First-principles data

HfAsTe in Immm was studied in DFT-r2SCAN, where its ρ$_{calc}$ equals 9.37 g/cm^3, its energy relative to the most stable decomposition products equals 22 meV atom⁻¹, its cohesive energy equals 4.73 eV/atom and its DOS at the Fermi level equals 0.12 per eV per atom. Within r2SCAN+rVV10, without spin-orbit coupling, over all directions, AgAlTeS in Cc is found to have a CBM effective mass of 0.19 m0. The (001) surface of BaMgPt2O6 in Cmcm was studied in DFT-r2SCAN, where its VBM depth below vacuum equals 2.38 eV. antiperovskite Mn3HgN in Pm-3m (j: 1.2, double counting: fixed, bands: r2scan, kelvin: 600) was studied in r2SCAN+DMFT at 600 K with J = 1.2 eV and a fixed double counting, paramagnetic, with an assumed rate for phonons, where its DMFT resistivity in the paramagnetic state at 600 K equals 217 μΩ cm and its paramagnetic DMFT Seebeck coefficient at 600 K equals 2 μV K⁻¹. The (310) surface of Ga2AlAs3 in Cmc21 was studied in DFT-r2SCAN, where its γ$_{surf}$ equals 0.66 J/m². Within r2SCAN+rVV10, AgPbF$_{3}$ in Pnma is found to have an atomic volume of 17.0 Å³/atom. a SrTiO$_{3}$(11-20) slab in R-3c was studied in DFT-r2SCAN, where its γ$_{surf}$ equals 1.18 J/m². Within r2SCAN+U, Zn$_{3}$MnO$_{4}$ in Pmn2$_{1}$ (temperature: 300) (remark: without scattering by spins) is found to have a maximum directional κ$_{L}$ at 300 K from the r2SCAN+U phonon Boltzmann transport equation of 28.79 W/m-K, an average lattice thermal conductivity of the isotopically pure crystal at 300 K (BTE, r2SCAN+U) of 29.30 W/m-K, a κ$_{L}$ along a at 300 K (BTE, r2SCAN+U) of 26.77 W/m-K, a lattice thermal conductivity along the b axis at 300 K (BTE, r2SCAN+U) of 27.08 W/m-K and a lattice thermal conductivity along the c axis at 300 K (BTE, r2SCAN+U) of 28.79 W/m-K. MgTaVCoIr$_{2}$Sb$_{3}$ in Cm was studied in DFT-r2SCAN, where its theoretical min. direct gap equals 0.85 eV. PmPd$_{7}$As$_{2}$ in Fm-3m was studied in a learned potential, Reuss's bound at 300 K, on a structure that the potential relaxed and DFT didn't, where its Reuss bulk modulus at 300 K from a machine-learning interatomic potential equals 145.8 GPa. LiNbO$_{2}$ in R3m was studied in r2SCAN+rVV10, where its atomic volume equals 9.5 Å³/atom. Measurements on LiNbO2 (P63/mmc) find a volume of 9.66 Å³/atom (diffraction). Within DFT-r2SCAN, Ga$_{2}$SiS in I-42d is found to have a total magnetic moment per atom of 0.00 μB/atom.